DFT results

Q: What does r2SCAN give for trigonal Al6 Be8 Ge2 Mg3 N16 (P-3m1, #164)?
A: The average volume per atom is 9 Å³ per atom.

Q: What does r2SCAN give for orthorhombic Al1 O3 Pm1 (Pnma, #62)?
A: The average volume per atom is 10 Å³ per atom.

Task: estimate the r2SCAN+rVV10 result for tetragonal Ba5 O1 Sn3 (I4/mcm, #140).
Answer: average volume per atom 38 Å³ per atom

Task: estimate the r2SCAN result for Gd2S3-type Sc₂O₃.
Answer: average volume per atom 10 Å³ per atom
Experimentally, Sc2O3 (Ia-3) has a volume of 11.96 Å³/atom (diffraction).